C4H12AgCsN2O8S4 (C2/c): theory against experiment

Volume
- calculated, r2SCAN+rVV10: 11.49 Å³/atom
- expt.: 11.93 Å³/atom (diffraction)